First-principles data

LAK run on Si₂CGe (space group #156), [0001] axis strained uniaxially by -1.2% finished: calculated band gap = 0.00 eV
DFT (PBE) run on Cd₂AsCl (space group #166), pressurized to 6 GPa finished: atomic volume = 22.1 Å^3/atom
vdW-DF-C09 run on NbWN₂Cl₂ (space group #8), +1.2% (100) biaxial strain finished: atomic volume = 15.1 Å^3/atom
DFT (PBE) run on Nb2CN (space group Imm2), +3% biaxial strain in the (010) plane, other dimensions held finished: average nearest-neighbour interatomic distance = 2.265 Å, minimum first-shell distance around C = 2.276 Å, longest C–X distance (X = first-shell neighbor) = 2.319 Å
DFT (r2SCAN) run on SiGe (space group P-3m1) finished: calculated band gap = 0.68 eV; vs measured: Si0.5Ge0.5 (alloy, amorphous): optical gap 1.45 eV (film, hydrogenated a-Si,Ge:H, about 50 at.% Ge, glow discharge, Tauc plot)
DFT-LDA run on GeBi₂S₄ (space group #166) (remark: doubtful: it relaxed to a cell whose proportions differ from the given one's by over 8%; without LO-TO splitting) finished: ω_max(Γ) = 297 1/cm
GFN1-xTB (tight binding) run on indium gallium aluminum nitride In₂Ga₃AlN₆ (space group #8) (remark: without LO-TO splitting) finished: ω_max(Γ) = 505 1/cm
DFT (PBEsol) run on lithium tantalum niobium oxide Li₂TaNbO₆ (space group #148), -1% (0001) biaxial strain finished: harmonic average of the effective mass of holes over crystal directions = 1.681 m_e, energy relative to the unstrained structure = 1.959 meV atom⁻¹, direction-averaged in-plane stress σip (positive for tension) = -2.533 GPa
HSE06@PBE run on LiAuS (space group Fddd) finished: calculated min. direct gap = 2.143 eV
hybrid DFT (HSE06) run on rubidium zirconium selenide Rb₄ZrSe₄ (space group #215), in the unit cell of Rb₄TiSe₄ finished: calculated band gap = 3.70 eV
GW (G0W0@PBEsol) run on WZ AlAs finished: calculated band gap = 2.33 eV; vs measured: AlAs (zinc blende, F-43m): band gap 2.1 eV (photoresponse of surface barrier contact)
WC run on Mg₂Cd₄S₃Se₃ (space group #156), pressurized to 8 GPa finished: electron band mass = 0.14 m_e
MACE-MPA-0 (machine-learned potential) run on intermetallic V₃PtZn₈ (space group #123) (remark: not the ground state) finished: formation energy = -0.09 eV atom⁻¹
DFT-LDA run on intermetallic NbCo (space group #187) finished: DOS near EF (about ±0.2 eV) = 1.436 states/eV per atom, mean Fermi speed = 3.127 10⁵ m/s, spin polarization near EF = -2.26 %, largest local spin magnetic moment μ_spin = 0.389 μB
DFT (PBE) run on Mn6IrNiN2 (space group P4/mmm) finished: lowest zone-center optical phonon frequency (negative if imaginary) = -87.44 1/cm
SevenNet-0 (machine-learned potential) run on wurtzite-derived ZnSiN₂, shear strain of +6.75% between the [010] and [001] directions finished: energy relative to the unstrained structure = 15.31 meV atom⁻¹, shear component of the stress tensor = 6.862 GPa
DFT (PBEsol) run on tantalum nickel silicide TaNiSi (space group #216) finished: elastic-constant Debye temperature TD = 381.2 K
DFT (PBE) run on cadmium zirconium oxide CdZrO₃ (space group #161) finished: formation energy = -2.46 eV atom⁻¹
DFT (r2SCAN) run on yttrium vanadium oxide YVO₃ (space group #221) (remark: not the ground state) finished: net magnetization = 0.40 μ_B/atom
Buckingham (force field) run on TiO₂-II finished: atomic volume = 10.0 Å^3/atom; vs measured: TiO2 (P42/mnm): volume 10.39 Å³/atom (300 K, diffraction)
DFT-LDA run on W4SSe7 (space group Pm), +2.4% shear strain between [010] and [001] finished: harmonic average of the effective mass of holes over crystal directions = 0.823 m_e
DFT (PBE) run on scandium copper aluminum oxide ScCu₂AlO₄ (space group #164) (remark: doubtful) finished: harmonic average of the effective mass of holes over crystal directions = 1.422 m_e
DFT (PBEsol) run on LaB3O6 (space group C2) (remark: doubtful: it includes the strain energy of another functional's geometry) finished: formation energy = -2.78 eV atom⁻¹
DFT (PBE) run on sodium lithium fluoride Na₅LiF₆ (space group #164) finished: formation energy = -2.72 eV atom⁻¹
DFT (PBE) run on zirconium tantalum boride ZrTaB₂ (space group #123), in the unit cell of ZrTaC₂ finished: DOS near EF (about ±0.2 eV) = 0.290 states/eV per atom, mean Fermi speed = 8.120 10⁵ m/s
SevenNet-l3i5 (machine-learned potential) run on TaSbS₅ (space group #107) finished: atomic volume = 37.8 Å^3/atom
GW (G0W0@PBE) run on HfO2 (space group P42/nmc), +2% uniaxial strain along [001], other dimensions held finished: calculated min. direct gap = 6.193 eV; vs measured: unstrained HfO2 (monoclinic, P21/c): smallest direct gap 5.61 eV (powder, 300 K, diffuse reflectance)
DFT (PBEsol) run on intermetallic Pt₆InBi (space group #123) finished: calculated band gap = 0.00 eV
DFT-LDA run on tungsten molybdenum sulfide WMoS₄ (space group #164) finished: calculated band gap = 0.82 eV; vs measured: WMoS4 (alloy, P63/mmc): band gap 1.4 eV (photoluminescence at ambient conditions)
SCAN run on intermetallic MgBe₄Au₃ (space group #146) finished: DOS near EF (about ±0.2 eV) = 0.183 states/eV per atom
LAK run on tungsten molybdenum nitride WMoN₂ (space group #164) finished: DOS near EF (about ±0.2 eV) = 0.429 states/eV per atom, mean Fermi speed = 7.503 10⁵ m/s
SCAN run on tin carbide Sn₅C (space group #156) finished: DOS near EF (about ±0.2 eV) = 0.269 states/eV per atom